| crystal | space group | system | measured | method | remark | mean atomic volume [Å³/atom] |
|---|---|---|---|---|---|---|
| Y2ScRh3Ni3In3 | Imm2 | - | - | SevenNet-l3i5 (machine-learned potential) | - | 17.5 |
| MgTiGa2 | P4/mmm | -0.8% uniaxial strain along [001] | - | HSE06 | - | 16.2 |
| Ca2MgAl2Se6 | P1 | - | - | PET-OMat-S (machine-learned potential) | - | 30.6 |
| Co2PdPtNi8 | C2/m | - | - | r²SCAN+rVV10 | - | 11.3 |
| HfTi3Mo2Pt2 | I4mm | - | - | HSE06 | - | 16.2 |
| ScRhH6 | R-3m | - | - | revTPSS | - | 7.2 |
| metallic rhodium | R-3m | - | Rh (Fm-3m): volume 13.75 Å³/atom (diffraction) | LDA | - | 13.3 |
| alpha-beryllium monoxide | - | +1% uniaxial strain along [1-100] | unstrained BeO (P63mc): volume 6.90 Å³/atom (diffraction) | SG4 | - | 6.9 |
| NiCuAl2 | P3m1 | - | - | EAM (force field) | doubtful: it relaxed to a cell whose proportions differ from the given one's by over 8% | 14.1 |
| K2AgSb | Cmcm | - | K2AgSb (C2221): volume 33.97 Å³/atom (diffraction) | GGA-PBEsol | - | 33.1 |
| VGeW | I4mm | - | - | r²SCAN | - | 14.5 |
| Ag2GeS3 | Cc | - | Ag2GeS3 (Cmc21): volume 22.06 Å³/atom (diffraction) | HSE06 | - | 22.6 |
| In3AsS3 | Cm | +4.5% uniaxial strain along [001] | - | r²SCAN+D4 | - | 28.3 |
| MnAu5 | P-62m | - | - | GGA-PBEsol | - | 16.6 |
| SrScSb | P4/nmm | - | - | PET-OMAD-S (machine-learned potential) | - | 28.9 |
| VNi6Bi | P4/mmm | - | - | SevenNet-0 (machine-learned potential) | - | 12.5 |
| full-Heusler ScAu2Al | - | - | - | r²SCAN | - | 17.6 |
| Co4Ga3Ge | P4/mmm | +1% uniaxial strain along [110] | - | PET-OMat-S (machine-learned potential) | - | 12.1 |
| LiAgO | Cmmm | - | - | r²SCAN+D3(BJ)-ATM | - | 11.9 |
| TiGeO4 | I41/a | - | - | r²SCAN | - | 9.5 |
| GaZrCN | R3m | - | - | r²SCAN+rVV10 | - | 12.6 |
| In3AlAs2Sb2 | P3m1 | - | - | GGA-PBEsol | - | 29.9 |
| BaSrZnWO6 | F-43m | - | - | LDA | - | 12.5 |
| MgHg3S2Te2 | Pm | +1.6% biaxial strain in the (001) plane | - | SG4 | - | 29.5 |
| Zr2Te3SeCl4 | Cm | - | - | rVV10 | - | 28.3 |
| LuHAt2 | P63/mmc | - | - | r²SCAN+D3(BJ)-ATM | - | 27.6 |
| Zr4CN | Cmmm | +2% biaxial strain in the (010) plane | - | HSEsol | - | 16.6 |
| niobium(III) nitride | P-62m | - | NbN (Fm-3m): volume 10.52 Å³/atom (diffraction) | HISS | - | 11.1 |
| MgZn4S4Se | R3m | +1% biaxial strain in the (0001) plane | - | SOGGA | - | 20.6 |
| CsKPdGe2 | P-6m2 | -1% biaxial strain in the (10-10) plane | - | HSE06 | - | 42.9 |
| Sr3Zn | P4/mmm | - | - | GGA-PBEsol | - | 39.3 |
| Sc2Se2S | Immm | - | - | SevenNet-0 (machine-learned potential) | - | 23.5 |